Computed values

- C<sub>3</sub>N<sub>8</sub>Si<sub>3</sub> (space group No. 6): DFT-PBEsol V/N 8.3 Å3/atom
- Pt<sub>2</sub>S<sub>7</sub>SeSn<sub>2</sub> (space group No. 156): DFT (LDA) V/N 19.4 Å3/atom
- melilite-type Ca<sub>2</sub>CoO<sub>7</sub>Si<sub>2</sub>: PBE+U V/N 13.2 Å3/atom; vs expt.: volume = 12.87 Å³/atom (diffraction)
- Ba2CaWO6 (space group I4/m), -4.5% biaxial strain in the (110) plane: DFT-PBEsol V/N 13.8 Å3/atom; vs expt.: unstrained Ba2CaWO6 (I4/m): volume = 14.81 Å³/atom (diffraction)
- intermetallic MnPtAl<sub>4</sub> (space group No. 139): DFT-PBE V/N 16.8 Å3/atom
- scandium digermanate (Sc<sub>2</sub>Ge<sub>2</sub>O<sub>7</sub>) (space group No. 15): DFT-PBE V/N 12.8 Å3/atom
- GeSi7 (space group Amm2): DFT-PBEsol V/N 20.4 Å3/atom
- intermetallic PdNi<sub>7</sub> (space group No. 10), -1.5% (001) biaxial strain: MEAM (force field) V/N 11.3 Å3/atom